{"compound": "orthoenstatite-type GeMgO3", "system": "(001) plane strained biaxially by -0.75%", "method": "DFT-PBEsol", "average volume per atom [Å³/atom]": 11, "experimental value": "unstrained GeMgO3 (C2/c): volume = 10.88 Å³/atom (293 K, diffraction)"}